tetragonal spinel copper chromite
functional: r²SCANh
volume: 10.0 Å³ per atom
experiment: volume 10.10 Å³/atom (293 K, diffraction)

tetragonal Ga3 Mn2 in P4/m
functional: r2SCAN
volume: 14.5 Å³ per atom

Sc6GeS4 in Cmcm
functional: r2SCAN
volume: 18.8 Å³ per atom

orthorhombic Ge1 Lu1 Rh1 in Pnma
functional: r²SCAN+rVV10
volume: 17.6 Å³ per atom
experiment: volume 17.73 Å³/atom (diffraction)

orthorhombic Hg1 Ni1 Pr1 in Cmcm
functional: r2SCAN
volume: 22.1 Å³ per atom

orthorhombic Ag3 Rb1 Se5 Sm2 in Cmcm
functional: r²SCAN+rVV10
volume: 26.0 Å³ per atom
experiment: volume 26.06 Å³/atom (diffraction)

monoclinic Ba3 Ir1 O6 in C2/m
functional: r2SCAN
volume: 16.8 Å³ per atom

orthorhombic Au2 Ba1 Se4 Si1 in I222
functional: r2SCAN
volume: 27.8 Å³ per atom